NaSr2LaTe4 [P2/m] was studied in DFT-PBEsol, where its polycrystalline shear wave velocity equals 1.986 km/s and its elastic Debye temperature θ_D equals 201.8 K.

Within PET-OMat-S (machine-learned potential), ZnAl4As4S [R3m] ((0001)-plane biaxial strain: +2.4%, cell clamped out of plane) is found to have an E_strained − E_unstrained of 12.78 meV per atom and a direction-averaged in-plane stress σ_ip (positive for tension) of 3.520 GPa.

Within rVV10, IBr [P21/c] is found to have a lowest zone-centre optic mode frequency (negative when imaginary) of 15.64 cm-1.

PtBiTe [Pmn21] (in the PtSbTe lattice) was studied in BLYP, where its calculated band gap equals 0.00 eV. In the lab, unstrained PtBiTe (pyrite type) shows a band gap of 0 eV (a metal, no gap).

Within DFT-r2SCAN, InGa4PAs4 [R3m] (at 2 GPa) is found to have a volume per atom of 22.7 Å³/atom.

Within DFT-PBEsol, Ta2CAs [R3m] is found to have a bulk modulus of 237 GPa.

HfTaIn4 [P4/mmm] ((001) biaxial strain, ε = -2%) was studied in DFT-r2SCAN, where its average DOS within approximately ±0.2 eV of the Fermi level equals 0.383 states/eV per atom, its E_strained − E_unstrained equals 11.05 meV per atom and its direction-averaged in-plane stress σ_ip (positive for tension) equals -4.284 GPa.

Within MACE-MPA-0 (machine-learned potential), HfRh2Pt [P4/mmm] (remark: without LO-TO splitting) is found to have a maximum zone-center phonon frequency (no LO-TO splitting) of 181 cm-1.

In4Cu4BiSb3 [P-43m] was studied in MACE-MPA-0 (machine-learned potential), where its isotropic aggregate V_P equals 3.096 km/s, its polycrystalline shear wave velocity equals 1.161 km/s and its elastic Debye temperature θ_D equals 136.5 K.

CaCu2Zn3 [P6/mmm] was studied in HISS, where its calculated band gap equals 0.00 eV.

Zr4P2Se3S [Pm] was studied in HSE06+D3(BJ), where its volume per atom equals 20.6 Å³/atom.

Sn2SSeTe2 [P3m1] (+2% biaxial strain in the (0001) plane) was studied in rVV10 (remark: doubtful: it relaxed to a cell whose proportions differ from the given one's by over 8%; without LO-TO splitting), where its maximum zone-center phonon frequency (no LO-TO splitting) equals 215 cm-1.

TaW3C2N2 [P3m1] was studied in rev-vdW-DF2 (remark: doubtful: it includes the strain energy of another functional's geometry), where its E_form equals -0.34 eV per atom.

Within DFT-r2SCAN, Mg4La [I4/m] is found to have a phonon contribution to the basal-plane electrical resistivity at 300 K of 46.33 μΩ-cm, a ρ_ph(300 K) along c of 34.57 μΩ-cm, a λ of 0.347 and an electron mean free path (EMFP) at 300 K of 6.526 nm.

MnAl3 [Pm-3m] (at 12 GPa) was studied in DFT-r2SCAN, where its average DOS within approximately ±0.2 eV of the Fermi level equals 0.441 states/eV per atom, its mean magnitude of the group velocity on the Fermi surface equals 4.612 10⁵ m/s, its spin polarization near E_F equals -40.92 % and its largest single-site spin moment (m_max) equals 2.334 Bohr magnetons.

Within DFT-HSE06, CuPtCd4 [P4/mmm] is found to have a calculated band gap of 0.00 eV.

WPtAg [P4/nmm] ((001) biaxial strain, ε = +2.4%) was studied in PET-OMat-S (machine-learned potential) (remark: without LO-TO splitting), where its maximum zone-center phonon frequency (no LO-TO splitting) equals 197 cm-1.

Within HSEsol, hexagonal ScRuSi is found to have an average DOS within approximately ±0.2 eV of the Fermi level of 0.136 states/eV per atom.

Within GAM, ordered Rb2S0.5Se0.5 [P4/mmm] ((001) biaxial strain, ε = -0.5%) is found to have a lowest zone-centre optic mode frequency (negative when imaginary) of 51.12 cm-1, a ⟨ε_∞⟩ of 3.276, a long-wavelength index of refraction (isotropic average) of 1.810 and an extraordinary minus ordinary refractive index of 0.001.

Within DFT-r2SCAN, CuAu-I ordered In0.5Ga0.5As (remark: without LO-TO splitting) is found to have a maximum zone-center phonon frequency (no LO-TO splitting) of 249 cm-1.

Na2HgCl4 [Cmmm] was studied in HSE06+BSE, where its exciton binding energy (lowest direct state) equals 1.392 eV.

Within HSE06+D3(BJ), MgNbI4 [R-3m] is found to have a volume per atom of 29.0 Å³/atom.

Within r2SCANh, ordered Ba0.5Ca0.5F2 [I41/amd] is found to have a volume per atom of 16.4 Å³/atom.

La3FeBi [R3m] (-1% biaxial strain in the (0001) plane) was studied in HSE12s+SOC, where its volume per atom equals 28.9 Å³/atom.

Sr2SnO4 [Pbam] was studied in HISS, where its calculated band gap equals 5.14 eV. Experimentally, Sr2SnO4 (Cmce) has an optical gap of 4.6 eV (roughly, at an unstated temperature, by optical absorption).

RbHS [I4/m] was studied in DFT (LDA), where its calculated lowest direct band-gap energy E_dir equals 3.296 eV.

Within DFT-PBEsol, La2Rh [P-3m1] is found to have a C13 of 12.97 GPa, a C33 of 35.65 GPa, a C44 of 8.62 GPa, a Drude ħω_p (rms average over x, y and z) of 3.962 eV, an in-plane Drude plasma frequency of 4.094 eV and an intraband plasma frequency ω_p (E ∥ c) of 3.684 eV.

Ta5V [Cmmm] was studied in DFT-r2SCAN, where its distance from Ta to its farthest first-shell neighbor equals 3.413 Å.

SiC2P4 [Pn-3m] was studied in PET-MAD-S 1.6 (machine-learned potential) (remark: without LO-TO splitting), where its maximum zone-center phonon frequency (no LO-TO splitting) equals 1329 cm-1.

CrB-type VB [Cmcm] (-1.6% uniaxial strain along [010]) was studied in DFT-HSE06, where its lowest zone-centre optic mode frequency (negative when imaginary) equals 260.8 cm-1.

Within DFT-PBEsol, Y3InO [Pm-3m] is found to have a lowest zone-centre optic mode frequency (negative when imaginary) of 114.5 cm-1, a λ of 0.318 and an electron mean free path (EMFP) at 300 K of 7.188 nm.

Within PET-OMAD-S (machine-learned potential), La3Au3SbP2H3 [R3] is found to have a C44 of 44.35 GPa, a ν_H of 0.290, an isotropic aggregate V_P of 3.844 km/s, a polycrystalline shear wave velocity of 2.090 km/s and an elastic Debye temperature θ_D of 263.4 K.